Calculations on MgLi2SnTe4 (space group I-4, no. 82) with HSE06 yield a cell length a of 6.485 Å, a c-axis lattice parameter of 12.52 Å, a mass per unit volume of 4.210 g/cm³, a mean nearest-neighbour distance of 2.759 Å, a shortest bond length from Li to its first coordination sphere of 2.743 Å and a longest Li bond length in the first coordination shell of 2.810 Å.
With PBEsol, we obtain for SrCuAgGeS3Se (space group P1, no. 1) (at 4 GPa) a cell length a of 5.870 Å, a unit-cell parameter b of 5.888 Å, a c-axis lattice parameter of 5.957 Å, a mass per unit volume of 5.326 g/cm³, a mean nearest-neighbour distance of 2.369 Å and a shortest bond length from Cu to its first coordination sphere of 2.223 Å.
With r2SCAN, we obtain for La6LuScO2 (space group Fm-3m, no. 225) a cell length a of 10.29 Å, a mass per unit volume of 6.611 g/cm³, a mean nearest-neighbour distance of 2.786 Å, a shortest bond length from Lu to its first coordination sphere of 3.639 Å and a longest Lu bond length in the first coordination shell of 3.639 Å.
Calculations on Ba2Ga3Si (space group P-6m2, no. 187) with r2SCAN yield a cell length a of 4.328 Å, a c-axis lattice parameter of 10.30 Å, a mass per unit volume of 5.090 g/cm³ and a mean nearest-neighbour distance of 2.859 Å.
With r2SCAN, we obtain for WO2 (space group Fm-3m, no. 225) (at 15 GPa) a cell length a of 4.850 Å, a mass per unit volume of 12.57 g/cm³, a mean nearest-neighbour distance of 2.100 Å, a shortest bond length from O to its first coordination sphere of 2.100 Å, a longest O bond length in the first coordination shell of 2.100 Å and a ΔV/V0 of -4.116 %. As measured, WO2 (P21/c) at ambient pressure has a density of 10.8 g/cm³.
Calculations on pyrite-type SiN2 (-1% uniaxial strain along [111]) with r2SCAN yield a cell length a of 4.428 Å, a mass per unit volume of 4.293 g/cm³, a mean nearest-neighbour distance of 1.608 Å, a shortest bond length from N to its first coordination sphere of 1.466 Å, a longest N bond length in the first coordination shell of 1.470 Å and a strain averaged over the two transverse directions of 0.087 %. Experiment gives unstrained SiN2 (Pa-3) a = 4.437 Å.
With PBEsol, we obtain for Gd6TeO12 (space group R-3, no. 148) a cell length a of 9.865 Å, a c-axis lattice parameter of 9.427 Å, a mass per unit volume of 7.920 g/cm³, a mean nearest-neighbour distance of 2.123 Å and a mean bond length at the Gd site for 7-fold coordination of 2.370 Å.
Calculations on Mg5S3Se2 (space group Cm, no. 8) (+2.4% biaxial strain in the (001) plane) with r2SCAN yield a cell length a of 13.88 Å, a unit-cell parameter b of 4.182 Å, a c-axis lattice parameter of 9.970 Å, a mass per unit volume of 2.548 g/cm³, a mean nearest-neighbour distance of 2.490 Å and a shortest bond length from Mg to its first coordination sphere of 2.463 Å.
Calculations on FrLuSe2 (space group R-3m, no. 166) (+0.8% biaxial strain in the (10-10) plane) with r2SCAN yield a cell length a of 4.169 Å, a c-axis lattice parameter of 25.70 Å, a mass per unit volume of 7.116 g/cm³, a mean nearest-neighbour distance of 3.050 Å, a shortest bond length from Lu to its first coordination sphere of 2.844 Å and a longest Lu bond length in the first coordination shell of 2.857 Å.
With r2SCAN, we obtain for PdNi3Si4 (space group Amm2, no. 38) (+2% biaxial strain in the (100) plane) a cell length a of 3.207 Å, a unit-cell parameter b of 6.275 Å, a c-axis lattice parameter of 9.701 Å, a mass per unit volume of 6.715 g/cm³, a mean nearest-neighbour distance of 2.364 Å and a shortest bond length from Si to its first coordination sphere of 2.345 Å.
With r2SCAN, we obtain for CsCaP (space group P4/nmm, no. 129) (at 4 GPa) a cell length a of 4.882 Å, a c-axis lattice parameter of 7.745 Å, a mass per unit volume of 3.670 g/cm³, a mean nearest-neighbour distance of 3.018 Å, a shortest bond length from P to its first coordination sphere of 2.822 Å and a longest P bond length in the first coordination shell of 2.822 Å.
Calculations on Al3P2As (space group P3m1, no. 156) (+1.5% biaxial strain in the (0001) plane) with r2SCAN yield a cell length a of 3.975 Å, a c-axis lattice parameter of 9.527 Å, a mass per unit volume of 2.774 g/cm³, a mean nearest-neighbour distance of 2.391 Å, a shortest bond length from Al to its first coordination sphere of 2.371 Å and a longest Al bond length in the first coordination shell of 2.456 Å.
Calculations on In5PSb4 (space group R3m, no. 160) (+3% biaxial strain in the (0001) plane) with r2SCAN yield a cell length a of 4.684 Å, a c-axis lattice parameter of 54.77 Å, a mass per unit volume of 5.228 g/cm³, a mean nearest-neighbour distance of 2.779 Å, a shortest bond length from In to its first coordination sphere of 2.568 Å and a longest In bond length in the first coordination shell of 2.859 Å.
With PBEsol, we obtain for Ge2SnTe4 (space group C2/m, no. 12) a cell length a of 15.90 Å, a unit-cell parameter b of 4.024 Å, a c-axis lattice parameter of 7.069 Å, a mass per unit volume of 6.335 g/cm³, a mean nearest-neighbour distance of 2.896 Å and a β (conventional cell) of 116.1 degrees.
Calculations on ZrMo2O8 (space group C2/c, no. 15) (-1% uniaxial strain along [100]) with r2SCAN yield a cell length a of 11.37 Å, a unit-cell parameter b of 7.983 Å, a c-axis lattice parameter of 7.479 Å, a mass per unit volume of 4.747 g/cm³, a mean nearest-neighbour distance of 1.827 Å and a shortest bond length from Mo to its first coordination sphere of 1.680 Å. Experiment gives ZrMo2O8 (C2/c) a = 11.424, b = 7.93, c = 7.461 Å (single crystal, 293 K, single-crystal X-ray diffraction, on the paper's own axes). Experiment gives unstrained ZrMo2O8 (monoclinic, C2/c) a density of 4.771 g/cm³ (powder, X-ray density, X-ray diffraction).
With r2SCAN, we obtain for NiAuIn (space group Imma, no. 74) a cell length a of 5.530 Å, a unit-cell parameter b of 6.640 Å, a c-axis lattice parameter of 5.980 Å, a mass per unit volume of 11.21 g/cm³ and a mean nearest-neighbour distance of 2.627 Å.
With r²SCAN+rVV10, we obtain for W2SeS2Te (space group Cm, no. 8) (-1% uniaxial strain along [001]) a cell length a of 27.21 Å, a unit-cell parameter b of 3.293 Å, a c-axis lattice parameter of 5.608 Å, a mass per unit volume of 8.582 g/cm³, a mean nearest-neighbour distance of 2.472 Å and a shortest bond length from W to its first coordination sphere of 2.380 Å.
Calculations on SnSi7 (space group Pmm2, no. 25) (at 1.5 GPa) with r2SCAN yield a cell length a of 3.915 Å, a unit-cell parameter b of 7.849 Å, a c-axis lattice parameter of 5.548 Å, a mass per unit volume of 3.071 g/cm³, a mean nearest-neighbour distance of 2.368 Å and a shortest bond length from Sn to its first coordination sphere of 2.526 Å.
With HSE06, we obtain for HgZn2SeTe2 (space group Imm2, no. 44) (+0.5% uniaxial strain along [010]) a cell length a of 4.330 Å, a unit-cell parameter b of 4.376 Å, a c-axis lattice parameter of 18.42 Å, a mass per unit volume of 6.333 g/cm³, a mean nearest-neighbour distance of 2.619 Å and a shortest bond length from Hg to its first coordination sphere of 2.690 Å.
Calculations on Mg2TiO4 (space group P-3m1, no. 164) with r2SCAN yield a cell length a of 6.000 Å, a c-axis lattice parameter of 5.083 Å, a mass per unit volume of 3.363 g/cm³, a mean nearest-neighbour distance of 1.886 Å, a shortest bond length from Mg to its first coordination sphere of 1.996 Å and a longest Mg bond length in the first coordination shell of 2.202 Å. In the lab, Mg2TiO4 (cubic, Fd-3m) shows a density of 3520 kg/m³.
With r²SCAN+D3(BJ), we obtain for Hf2SnS5Se (space group P3m1) a cell length a of 3.659 Å, a c-axis lattice parameter of 17.86 Å, a mass per unit volume of 5.731 g/cm³ and a mean nearest-neighbour distance of 2.564 Å.
With r2SCAN, we obtain for B7N5P2 (space group I-4m2, no. 119) (at 20 GPa) a cell length a of 2.692 Å, a c-axis lattice parameter of 26.86 Å, a mass per unit volume of 3.545 g/cm³, a mean nearest-neighbour distance of 1.624 Å, a shortest bond length from N to its first coordination sphere of 1.588 Å and a longest N bond length in the first coordination shell of 1.594 Å.
With r2SCAN, we obtain for WP2 (space group Cmc21, no. 36) (-2% biaxial strain in the (001) plane) a cell length a of 3.118 Å, a unit-cell parameter b of 10.95 Å, a c-axis lattice parameter of 5.059 Å, a mass per unit volume of 9.451 g/cm³, a mean nearest-neighbour distance of 2.251 Å and a shortest bond length from P to its first coordination sphere of 2.150 Å. Experiment gives WP2 (Cmc21) a = 3.168, b = 11.165, c = 4.975 Å (295 K, X-ray diffraction, on the paper's own axes). Experiment gives unstrained WP2 (MoP2 type, Cmc21) a density of 9.17 g/cm³.
With r2SCAN, we obtain for Zr3GeO8 (space group I-42m, no. 121) (-2% biaxial strain in the (110) plane) a cell length a of 5.007 Å, a c-axis lattice parameter of 10.28 Å, a mass per unit volume of 6.114 g/cm³, a mean nearest-neighbour distance of 1.934 Å, a shortest bond length from Ge to its first coordination sphere of 1.762 Å and a longest Ge bond length in the first coordination shell of 1.779 Å. Experiment gives unstrained Zr3GeO8 (I-42m) a = 5.005, c = 10.55 Å (neutron diffraction).
Calculations on V3Ir5 (space group Amm2) with r2SCAN yield a cell length a of 4.331 Å, a unit-cell parameter b of 5.433 Å, a c-axis lattice parameter of 9.327 Å, a mass per unit volume of 16.86 g/cm³ and a mean nearest-neighbour distance of 2.640 Å.
With r2SCAN, we obtain for BaCoNiP2 (space group I-4m2, no. 119) a cell length a of 3.821 Å, a c-axis lattice parameter of 12.40 Å, a mass per unit volume of 5.816 g/cm³ and a mean nearest-neighbour distance of 2.450 Å.
With r2SCAN, we obtain for Sr2Mg2SiGe (space group P4mm) (-0.75% uniaxial strain along [110]) a cell length a of 4.528 Å, a c-axis lattice parameter of 7.574 Å, a mass per unit volume of 3.471 g/cm³, a mean nearest-neighbour distance of 2.973 Å, a shortest bond length from Sr to its first coordination sphere of 3.318 Å and a longest Sr bond length in the first coordination shell of 3.438 Å.
With r2SCAN, we obtain for Cd2Zn3S3Se2 (space group Imm2) (+3% biaxial strain in the (010) plane) a cell length a of 4.117 Å, a unit-cell parameter b of 3.924 Å, a c-axis lattice parameter of 29.57 Å, a mass per unit volume of 4.694 g/cm³, a mean nearest-neighbour distance of 2.451 Å and a shortest bond length from S to its first coordination sphere of 2.375 Å.
With r2SCAN, we obtain for Ag2HgGeSe3Te (space group Cm) (at 1 GPa) a cell length a of 8.575 Å, a unit-cell parameter b of 8.360 Å, a c-axis lattice parameter of 7.351 Å, a mass per unit volume of 6.518 g/cm³, a mean nearest-neighbour distance of 2.502 Å and a shortest bond length from Ag to its first coordination sphere of 2.590 Å.
Calculations on Cs2SeI4 (space group I4/mmm, no. 139) (-1.2% biaxial strain in the (001) plane) with r2SCAN yield a cell length a of 8.356 Å, a c-axis lattice parameter of 10.45 Å, a mass per unit volume of 3.881 g/cm³, a mean nearest-neighbour distance of 3.150 Å, a shortest bond length from Se to its first coordination sphere of 2.832 Å and a longest Se bond length in the first coordination shell of 2.832 Å.
Calculations on Sr2CN2Cl2 (space group C2/m, no. 12) with r2SCAN yield a cell length a of 9.666 Å, a unit-cell parameter b of 4.269 Å, a c-axis lattice parameter of 7.277 Å, a mass per unit volume of 3.196 g/cm³, a mean nearest-neighbour distance of 2.136 Å and a β (conventional cell) of 98.02 degrees. When it is measured, a = 9.623, b = 4.251, c = 7.25 Å (single crystal, single-crystal structure determination, on the paper's own axes).
With HSE06, we obtain for Mg2Hg2S3Se (space group R3m, no. 160) (-3% biaxial strain in the (11-20) plane) a cell length a of 4.088 Å, a c-axis lattice parameter of 39.23 Å, a mass per unit volume of 5.330 g/cm³, a mean nearest-neighbour distance of 2.476 Å, a shortest bond length from Mg to its first coordination sphere of 2.424 Å and a longest Mg bond length in the first coordination shell of 2.548 Å.